1. InGaZnO4 in R3m, -2% uniaxial strain along [0001]: DFT (r2SCAN) a 3.333 Å, lattice constant c 25.25 Å, density ρ 6.440 g/cc, avg. NN distance rNN 1.972 Å, distance from gallium to the closest atom in its first coordination shell 1.923 Å, distance from Ga to its farthest first-shell neighbor 1.945 Å [experiment: InGaZnO4 (amorphous): density = 5.9 g/cm³ (film, X-ray reflectivity)]
2. tetragonal GeSi4 in No. 119, pressure: 0.5 GPa: hybrid DFT (HSE06) a 3.873 Å, lattice constant c 27.32 Å, density ρ 2.997 g/cc, avg. NN distance rNN 2.363 Å, distance from silicon to the closest atom in its first coordination shell 2.356 Å, distance from Si to its farthest first-shell neighbor 2.389 Å
3. hexagonal Zr2N2Se in No. 194: hybrid DFT (HSE06) a 3.638 Å, lattice constant c 13.20 Å, density ρ 6.353 g/cc, avg. NN distance rNN 2.295 Å, distance from selenium to the closest atom in its first coordination shell 2.905 Å, distance from Se to its farthest first-shell neighbor 3.213 Å [experiment: a = 3.64, c = 13.164 Å]
4. CsRbLi4BiSb in Pmm2, at 4 GPa: hybrid DFT (HSE06) a 4.635 Å, b-axis length 7.105 Å, lattice constant c 6.434 Å, density ρ 4.521 g/cc, avg. NN distance rNN 2.879 Å, distance from rubidium to the closest atom in its first coordination shell 3.376 Å
5. tetragonal Zn2HgMgS4 in No. 121: DFT (r2SCAN) a 5.544 Å, lattice constant c 11.34 Å, density ρ 4.611 g/cc, avg. NN distance rNN 2.386 Å
6. triclinic GaPOS3 in No. 1: DFT (r2SCAN) a 5.265 Å, b-axis length 5.624 Å, lattice constant c 5.679 Å, density ρ 2.794 g/cc, avg. NN distance rNN 1.855 Å, average distance from S to its 2 nearest neighbors 2.162 Å
7. cubic ZnCo2V in No. 225: DFT (r2SCAN) a 5.685 Å, density ρ 8.468 g/cc, avg. NN distance rNN 2.462 Å
8. orthorhombic CuIr2Y2 in No. 71, -3% strain applied along the [010] axis: DFT (r2SCAN) a 4.262 Å, b-axis length 5.505 Å, lattice constant c 8.255 Å, density ρ 10.73 g/cc, avg. NN distance rNN 2.679 Å, distance from yttrium to the closest atom in its first coordination shell 2.853 Å